Computed values

rosiaite (lead metaantimonate), V(Sb)^× center, 27-atom cell, from the pure elements by PBE => ΔEf 11.7 eV
WMo2Si6(0 0 1) surface in C222, 6.6 Å film by PET-OMat-S+D3(BJ) (machine-learned potential) => E_surf 2.5 J/m^2
MnCo in P-6m2, (11-20) surface, 4.9 Å film by PBEsol (remark: doubtful) => E_surf 3.7 J/m^2
CuInGe2O6 in R3 by MACE-MPA-0 (machine-learned potential) => single-crystal elastic constant C44 36.96 GPa, highest zone-center phonon frequency of the computed cell 602.7 cm-1, Poisson's ratio (Hill) 0.315, longitudinal wave velocity of the polycrystalline aggregate 5.811 km s⁻¹, polycrystalline transverse sound velocity 3.020 km s⁻¹, elastic Debye temperature θD 449.5 K
3R-molybdenum disulfide in R3m by LDA => orientationally averaged effective hole mass (harmonic average) 0.660 m_0; vs measured: MoS2 (2H, P63/mmc): hole mass 0.8 m_e (in the basal plane, 20 K, ARPES)
RuNiGe4 in R-3m, V(Ni)^× center, 24-atom cell, from the pure elements by PBEsol => ΔEf 1.2 eV
rock-salt lead sulfide(0 0 1) surface, 17.7 Å film by WC => ionization energy 4.4 eV; vs measured: PbS (Fm-3m): ionisation energy 5 eV (photoemission threshold)
ordered Hf0.5Zr0.5C in P-6m2 by optB88-vdW (remark: doubtful) => average DOS within approximately ±0.4 eV of the Fermi level 0.163 states/eV per atom
DyFe2Ge2(1 0 0) surface in I4/mmm, 4.0 Å film by PBE => E_surf 1.4 J/m^2
CuAu-ordered GaAs0.5Sb0.5, Sn(Sb) center, 12.5% Sn by PBEsol => computed E_LUMO − E_HOMO 0.000 eV
Ga3AlN3As in P3m1, V(N)^× center (site 3 of 6), 48-atom cell by PBEsol => avg. 1NN radial relaxation around the defect (+ outward, − inward) -0.079 angstrom, largest host-atom relaxation distance 0.201 angstrom
Ga8Te2Se5S in P3m1, Br(Te) center (site 2 of 2), 16.7% Br by PBE+D3(BJ) (remark: doubtful) => total spin magnetic moment of the cell 0.486 Bohr magnetons, maximum site-projected spin moment 0.022 Bohr magnetons
Nb2W2S5Se3 in P3m1, S(Se)^× center (site 2 of 3), 48-atom cell by PBE+D3(BJ) => avg. 1NN radial relaxation around the defect (+ outward, − inward) -0.035 angstrom, largest host-atom relaxation distance 0.035 angstrom
InGaAlP3 in Imm2, Si(P) center (next to 2 Al and 2 In), 1 in 15 by PBEsol => substitution energy E_sub 2.1 eV
HfNb2Zr3C3N3 in P31m by PBE => average volume per atom 12 Å³ per atom
Ru2Al3 in I4/mmm, (001) surface, 14.2 Å film by PBEsol => E_surf 1.5 J/m^2
ordered MoS0.5Se1.5 in P3m1 by r2SCAN0 => computed largest Eg near the Fermi energy 1.982 eV, computed E_LUMO − E_HOMO 1.982 eV
SnSi2O6 in C222 by PBEsol => average bond length from Sn to its 4 closest atoms 1.924 angstrom
W2Mo(0 1 0) surface in Fmmm, 4.5 Å film by PET-OMat-S (machine-learned potential) => E_surf 2.9 J/m^2
ZrSn2S6 in C2/m, sheet, 1 layer by r2SCAN+D3(BJ) => computed minimum direct band gap 1.775 eV
Ge2Si in C2/m, (100) surface, 11.9 Å film, hydrogen-capped by LDA => electron affinity χ 3.4 eV
WSSe in P-3m1, sheet, 1 layer by SCAN => computed minimum direct band gap 1.859 eV; vs measured: WSSe (alloy, P63/mmc): optical gap 1.77 eV (1 layer, micro-photoluminescence peak)
Ga2Al2SbAs3 in Cm by PW91 => orientationally averaged effective hole mass (harmonic average) 0.107 m_0
cesium hexafluorosilicate in Fm-3m by LDA => average volume per atom 18 Å³ per atom; vs measured: volume 19.52 Å³/atom (diffraction)
GeSi3C3Sn in R3m by PBEsol => average volume per atom 14 Å³ per atom
Pb2TiSnO6 in I4mm, O(i)^× center, 30-atom cell by PBEsol (remark: doubtful) => maximum site-projected spin moment 1.120 Bohr magnetons
HfZrTi6O16 in P1 by revTPSS (remark: doubtful: it includes the strain energy of another functional's geometry) => excess enthalpy over a mechanical mixture of Cm HfTi3O8 and Cm ZrTi3O8 0.021 meV/atom
ordered Sn0.5Si0.5O2 in C2 by r2SCAN (remark: doubtful: it includes the strain energy of another functional's geometry) => ΔHf -2.2 eV/atom
MnFePtNi in P4mm, V(Ni)^× center, 32-atom cell, from the pure elements by r2SCAN (remark: doubtful: it includes the strain energy of another functional's geometry) => ΔEf 1.5 eV
alpha-chromium(1 1 0) surface, 8.0 Å film by ADP (force field) => E_surf 2.2 J/m^2; vs measured: Cr (Im-3m): mean surface energy 2.3 J/m² (at the melting point)
Li2TaSbO6(11-20) surface in R-3, 5.2 Å film by MACE-MPA-0+D3(BJ) (machine-learned potential) => E_surf 1.2 J/m^2
Mn2NH in R-3m, V(N)^× center, 28-atom cell by HSEsol => total spin magnetic moment of the cell 45.36 Bohr magnetons, maximum site-projected spin moment 3.028 Bohr magnetons